DFT results

## FeMn₂Cl₆ (Pnnm, No. 58)
a study of an altermagnet's splitting in HSE06 (with r2SCAN's k-mesh correction) results
remark: from a coarse k-mesh
average altermagnetic splitting ⟨ΔE⟩ from HSE06: 0.096 eV

## K3YF6 (P21/c)
PBE results
formation energy from the elements: -3.34 eV atom⁻¹

## wolframite-type ReMnO₄
r2SCAN+rVV10 results
remark: the magnetic order is undecided
maximum local moment m_max: 3.96 μ_B
magnetization: 0.71 T
abs(P(EF)): 100 %
energy of the lowest non-ferromagnetic order relative to the ferromagnetic state: 0.0 meV per magnetic atom

## PbBaO₂ (Pmn2₁, No. 31)
HSE06 results
calculated direct gap Eg^dir: 3.05 eV

## MnBaO₂ (Cmcm, No. 63)
r²SCAN results
formation energy from the elements: -2.33 eV atom⁻¹

## BePtZr (Pnma, No. 62)
r²SCAN results
shear modulus: 72 GPa
elastic modulus (E): 189 GPa

## MnCN2 (F222)
r²SCAN results
volumetric mass density: 2.86 g cm⁻³
energy of cohesion: 5.37 eV atom⁻¹

## pyroxene LiGe₂VO₆
r2SCAN+U results
calculated direct gap Eg^dir: 1.75 eV

## NaSnP (P63mc)
optB86b-vdW results
volumetric mass density: 3.66 g cm⁻³
ΔE vs. competing phases: 31 meV per atom

## VNa₃F₆ (P2₁/c, No. 14)
r2SCAN+U results
remark: the magnetic order is undecided
net magnetization: 0.20 μB/atom

## MnSeI (Pmmn, No. 59)
r²SCAN results
volumetric mass density: 4.84 g cm⁻³
ΔE vs. competing phases: 65 meV per atom
energy of cohesion: 3.02 eV atom⁻¹
electronic density of states at the Fermi level N(EF): 0.68 per eV per atom

## Pd₃PbO₄ (Pm3̄n, No. 223)
PBE results
formation energy from the elements: -0.58 eV atom⁻¹

## pre-perovskite PbTiO3 (I4/m)
HSE06 results
calculated energy band gap: 3.51 eV

## RbAu3Se2 (P-3m1), element: Rb
PBEsol, harmonic results
single-axis r.m.s. vibration amplitude of rubidium at 298 K calculated with the PBEsol functional: 0.224 Å

## IrF₃ (R3̄c, No. 167)
r²SCAN results
V/N: 12.1 Å^3/atom
observed: volume = 12.13 Å³/atom (diffraction)

## KNaSmNbO5 (P4/nmm)
HSE06 results
V/N: 14.8 Å^3/atom

## FeCa₄O₅ (C2/m, No. 12), element: Fe
PBEsol+U+V (U and V by linear response) results
maximum local magnetic moment (PBEsol+U+V): 3.46 μ_B

## BiLi₃ (Pm3̄n, No. 223)
r²SCAN results
formation energy from the elements: -0.60 eV atom⁻¹
observed: BiLi3 (Fm-3m): formation enthalpy = -234 kJ/mol, or -0.607 eV/atom

## Bi₂SiO₅ (C2/m, No. 12)
r²SCAN results
formation energy from the elements: -1.94 eV atom⁻¹

## RuMgLaBaO₆ (F4̄3m, No. 216)
r²SCAN results
maximum local moment m_max: 1.52 μ_B
magnetization: 0.00 T
energy of the lowest non-ferromagnetic order relative to the ferromagnetic state: -47 meV per magnetic atom

## TlPdLi₂ (I4/mmm, No. 139)
r²SCAN results
formation energy from the elements: -0.35 eV atom⁻¹

## AgCsCl₂ (Cmce, No. 64)
r²SCAN results
net magnetization: 0.00 μB/atom

## Cd(OH)Cl·4H₂O (P1, No. 1)
r2SCAN+rVV10 results
ΔE vs. competing phases: 33 meV per atom

## YAc2O3I3 (P21/m), no spin
r2SCAN+rVV10 results
volumetric mass density: 6.77 g cm⁻³
energy of cohesion: 5.83 eV atom⁻¹